DFT results

[MACE-MPA-0 (machine-learned potential)] C2Si3O10 [C2] (remark: without LO-TO splitting): ω_max(Γ) = 1184 1/cm
[PET-OMAD-S (machine-learned potential)] La2Sc2PbSi [I4mm]: incompressibility = 58 GPa
[PBEsol] trigonal tellurium [P3121], uniaxial [1-100] strain of +2.25% (remark: without LO-TO splitting): ω_max(Γ) = 127 1/cm; vs experiment: unstrained Te (P3221): highest zone-centre phonon = 141 cm⁻¹ (Raman at room temperature)
[PBE] zirconium germanate [Cmmm]: incompressibility = 198 GPa; vs experiment: ZrGeO4 (I41/a): bulk modulus = 238 GPa
[RPBE] TiWNiCu [P4mm]: calculated band gap Eg = 0.00 eV
[PW91] zinc-blende ZnS, uniaxial [001] strain of -0.8%: calculated minimum vertical band gap = 1.966 eV; vs experiment: unstrained ZnS (zincblende, F-43m): band gap = 3.54 eV (300 K, direct)
[PBE] L21 FeCo2In, under biaxial strain of -1.5% in the (001) plane: net magnetic moment μ = 1.30 Bohr magnetons per atom
[PBE] LiSbTi2S6 [R3]: formation enthalpy = -0.98 eV/atom
[PET-OMAD-S (machine-learned potential)] WTiO4 [Cmmm], under biaxial strain of +0.75% in the (001) plane: mean atomic volume = 10.8 A^3/atom
[PBEsol] TiNbO4 [P21], on the lattice of YNbO4: mean density of states in a window of roughly ±0.4 eV centred on EF = 0.506 states/eV per atom
[PBE] Hf4C3N [R-3m], under biaxial strain of -0.5% in the (0001) plane: out-of-plane strain normal to (0001) = 0.255 %
[PBEsol] Co3Ni4Cu3 [P3m1], under biaxial strain of -2% in the (0001) plane: a-axis length = 2.418 Å, c = 20.48 Å, mass per unit volume = 9.646 g/cc, nearest-neighbor distance averaged over all atoms = 2.414 Å, shortest Co nearest-neighbour distance = 2.398 Å, longest center-to-vertex distance in the Co coordination polyhedron = 2.533 Å
[PBE+D3(BJ)] hexagonal Sb2Te [P-3m1], under biaxial strain of -0.5% in the (0001) plane (remark: doubtful): mean density of states in a window of roughly ±0.2 eV centred on EF = 0.090 states/eV per atom
[PBEsol] ScGaAlN3 [Imm2]: formation enthalpy = -1.15 eV/atom
[PBE] W3CP2 [R32]: frequency of the lowest Γ-point optical mode (negative values denote imaginary frequencies) = 121.5 1/cm
[PBE+D3(BJ)] Mo4SSe4Te3 [P3m1], +1% biaxial strain in the (0001) plane: strain energy Es = 2.572 meV atom⁻¹, mean in-plane normal stress in the tension-positive convention = 1.918 GPa